Simulation summary

DFT (PBEsol) gives Ni₆Al₅Pb (Cmmm) a volume of 12.6 Å³ per atom.
DFT (PBEsol) predicts that Hf₂Nb₃MoN₆ (Amm2) has a formation energy of -1.31 eV per atom.
rMS-RPBEl predicts that TiNb₃Se₈ (P3̄m1) has a reflectance at 589 nm of 26.45 %, a refractive index at 589 nm of 1.952, an extinction coefficient at 589 nm of 1.379, a refractive index at 193 nm of 1.566 and an extinction coefficient at 193 nm of 1.732.
Experimentally, FeCo2Sn (Fm-3m) has a saturation moment per atom of 1.295 μB (film, 5 K, magnetometry). DFT-LDA predicts that FeCo₂Sn (P4/mmm) (remark: doubtful: it relaxed to a cell whose proportions differ from the given one's by over 8%) has a magnetic moment of 1.05 μB per atom.
DFT (PBEsol) gives SrPtNi₄ (P6̄m2) a volume of 14.9 Å³ per atom.
GW (G0W0 from PBEsol) gives Ge₂SnSiO₈ (Pmmm) (uniaxial strain ∥ [001]: +2%) a calculated band gap of 3.58 eV.
PET-OMat-S (machine-learned potential) gives Co₃Ga₂In₂ (R3̄m) (biaxially strained by +0.75% in the (101̄0) plane) an energy relative to the unstrained cell of 0.987 meV/atom and a mean in-plane stress, positive in tension of 1.380 GPa.
MEAM (force field) gives Ni2Co7 (Immm) (+1% biaxial strain in the (100) plane) an energy relative to the unstrained cell of 2.377 meV/atom and a mean in-plane stress, positive in tension of 3.408 GPa.
DFT (PBEsol) predicts that Cu2BiSbS2Cl4 (Amm2) has a formation energy of -0.61 eV per atom.
DFT (PBEsol) predicts that Ta3Co7RuAl (P3m1) has a volume of 12.4 Å³ per atom.
r2SCAN+D4 gives CH₃N₃O₂Se (P1̄) (P = 6 GPa) a volume of 9.6 Å³ per atom.
DFT (r2SCAN) gives Ge₂Bi₂S₅ (Cm) a volume of 25.4 Å³ per atom.
MACE-MPA-0+D3(BJ) (machine-learned potential) predicts that Sc4As2Se3 (C2/m) (+3% uniaxial strain along [010]) has an energy relative to the unstrained cell of 5.221 meV/atom and a uniaxial stress, positive in tension of 2.590 GPa.
DFT (PBEsol) predicts that Mn₂Nb₂Cr₃Ru (Pmmm) (remark: doubtful) has a density of states within about 0.2 eV of the Fermi level of 0.684 states/eV per atom, a spin polarisation near the Fermi level of 47.44 %, a shear modulus (Hill average) of 100.9 GPa, a Young's modulus (Hill average) of 257.4 GPa, a largest spin moment on one atom of 2.909 μB and a Poisson's ratio (Hill average) of 0.275.
AM05 predicts that D019 Co3Mo (P63/mmc) has a magnetic moment of 0.15 μB per atom.
DFT (r2SCAN) gives CdMg₂ZnS₄ (P3m1) (ordering with P3m1 symmetry, 30% of pairs unlike) a volume of 22.5 Å³ per atom.
MACE-MPA-0 (machine-learned potential) gives Pb₂NbO₄ (I4/mmm) (remark: without LO-TO splitting) a highest zone-center phonon of 461 cm⁻¹.
SevenNet-0 (machine-learned potential) predicts that Rh3NiAl4 (P4/mmm) (remark: without LO-TO splitting) has a highest zone-center phonon of 365 cm⁻¹.
DFT (PBEsol) predicts that Cd₂Hg₄Se₃S₃ (P1) has a volume of 26.9 Å³ per atom.
PET-MAD-S 1.6 (machine-learned potential) gives CdIn₄P₄Se (R3m) a formation energy of -0.44 eV per atom.
DFT (r2SCAN) gives Pb2STe (Pmc21) (remark: doubtful: it relaxed to a cell whose proportions differ from the given one's by over 8%) a volume of 37.7 Å³ per atom.
PET-OMat-S (machine-learned potential) predicts that Mg₂Cd₃S₄Se (I4̄m2) (remark: without LO-TO splitting) has a highest zone-center phonon of 348 cm⁻¹.
AK13 gives tellurite (TeO₂) (biaxially strained by -1.5% in the (001) plane) a hole mass (harmonic mean over directions) of 1.020 m_e.
As measured, Ca3SiO (Imma) has a = 6.668, b = 9.43, c = 6.668 Å (single crystal, 295 K, single-crystal XRD, on the paper's own axes). DFT (r2SCAN) predicts that Ca₃SiO (Imma) (biaxially strained by -3% in the (010) plane) has a lattice constant a of 6.451 Å, a lattice constant b of 9.534 Å, a lattice constant c of 6.476 Å, a density of 2.740 g/cm³, a mean distance to the nearest neighbour of 2.464 Å and a shortest distance from Si to its first shell of neighbours of 3.054 Å.